Computed values

(001) tetragonal intermetallic Ta2Nb2Ru surface [I4/mmm], 16.3 Å thick layer
functional: r²SCAN
electronic DOS in a window of about ±0.2 eV centered on the Fermi energy: 1.159 states/eV per atom

rhombohedral lanthanum iron aluminum oxide La2FeAlO6 [R-3], neutral antisite Al on the Fe sublattice (Al_{Fe}), 40-atom simulation cell, with respect to the elemental phases
functional: GGA-PBEsol
remark: not the ground state
E_f: -4.98 eV

orthorhombic cesium rhenium oxide Cs3ReO4 [Imm2], Cr substituting for Re (Cr_{Re}), 1/4 substitution
functional: HSE
theoretical largest gap near EF: 2.235 eV
theoretical energy of the lowest unoccupied state relative to the highest occupied state: 2.235 eV
total magnetization of the cell: 1 Bohr magnetons
largest local spin magnetic moment μ_spin: 0.829 Bohr magnetons

(100) orthorhombic uranium oxide U3O8 surface [Cmmm], 3.5 Å thick layer
functional: r²SCAN
remark: doubtful: the cell isn't fully relaxed
conduction band minimum below the vacuum level: 4.71 eV

tetragonal intermetallic NbNi2 [I4/mmm]
functional: rSCAN
electronic DOS in a window of about ±0.4 eV centered on the Fermi energy: 0.561 states/eV per atom

(311) cubic Cr surface [Im-3m], 3.8 Å thick layer
functional: r²SCAN
remark: doubtful
work function φ: 3.76 eV
measured: Cr (Im-3m): work function 4.5 eV

tetragonal BaSr3Sb2O [I4mm]
functional: MACE-MPA-0 (machine-learned potential)
arithmetic mean of the Voigt and Reuss shear moduli: 24.86 GPa
E_VRH: 61.32 GPa
elastic modulus C11: 75.06 GPa
elastic modulus C12: 22.31 GPa
elastic modulus C13: 20.68 GPa
elastic modulus C33: 67.77 GPa

tetragonal cesium cadmium chloride Cs3CdCl5 [I4/mcm], neutral vacant Cd site (Va_{Cd}), calculated in a cell of 36 atoms
functional: HLE16
theoretical largest gap near EF: 3.933 eV
theoretical energy of the lowest unoccupied state relative to the highest occupied state: 0.269 eV

(100) tetragonal magnesium mercury zinc selenide Mg2HgZnSe4 surface [I-42m], 11.9 Å thick layer
functional: GGA-PBEsol
average nearest-neighbor distance ⟨dNN⟩: 2.539 Å
z_max − z_min of the slab's atomic positions: 11.84 Å
minimum atomic pair distance r_min: 2.422 Å

orthorhombic intermetallic Zr2TiIr2In3 [Amm2]
functional: r²SCAN
electronic DOS in a window of about ±0.4 eV centered on the Fermi energy: 0.396 states/eV per atom

rhombohedral hafnium indium nitride Hf6InN [R-3]
functional: r²SCAN
unit-cell parameter a: 8.455 Å
c-axis lattice parameter: 7.604 Å

Zn2CdHgTeSe3 [Cm]
functional: SevenNet-0+D3(BJ) (machine-learned potential)
isotropic aggregate VS: 1.419 km/s
Debye temperature from elastic wave velocities: 158.8 K

Ga4N2PAs [Amm2], Sb substituting for As, 1 in 6
functional: r²SCAN+D3(BJ)
substitutional energy: 1.81 eV

triclinic intermetallic Ca3Pd2Sn3 [P-1]
functional: HISS
electronic DOS in a window of about ±0.4 eV centered on the Fermi energy: 0.306 states/eV per atom

nickel zinc oxide Ni4ZnO5, (001)-oriented slab, roughly 7 Å in thickness, a {110} face of the cubic parent, outermost nickel substituted with cobalt
functional: PBEsol+U
remark: doubtful
work function φ: 4.37 eV

orthorhombic Ga3Al2P4Sb [Imm2]
functional: r²SCAN+rVV10
CBM effective mass: 0.23 m_e

Mg3La2Co2 [C2/m]
functional: MACE-MPA-0 (machine-learned potential)
arithmetic mean of the Voigt and Reuss shear moduli: 12.57 GPa
E_VRH: 34.52 GPa
Poisson's ratio from the Hill-averaged bulk and shear moduli: 0.373
longitudinal acoustic velocity (polycrystalline average): 3.539 km/s
isotropic aggregate VS: 1.595 km/s
Debye temperature from elastic wave velocities: 189.7 K

Nb6MoCr [I4/mmm], Cu substituting for Cr, 1 in 4
functional: GGA-PBEsol
substitutional energy: 0.15 eV

tetragonal thorium germanide Th2Ge [I4/mcm]
functional: HSE
theoretical bandgap energy: 0.00 eV

(010) monoclinic scandium zirconium nitride ScZr5N6 surface [C2/m], 4.8 Å thick layer
functional: GGA-PBEsol
specific surface energy: 3.19 J/m^2

Cd3HgSe4 [Pmn21], S substituting for Se (site 1 of 3), 1 in 16
functional: SevenNet-l3i5+D3(BJ) (machine-learned potential)
substitutional energy: -0.21 eV

monoclinic SnTeS4 [C2/m]
functional: HSE12
theoretical smallest direct gap: 1.873 eV

monoclinic intermetallic La2Au7Al3 [P2/m], Si substituting for Al (Si_{Al}) (next to 2 Al and 6 Au), 1/6 substitution
functional: OFR2
remark: doubtful: it includes the strain energy of another functional's geometry
substitutional energy: 0.68 eV

(110) B2 AlY surface, 15.1 Å thick layer
functional: GGA-PBEsol
electronic DOS in a window of about ±0.2 eV centered on the Fermi energy: 0.499 states/eV per atom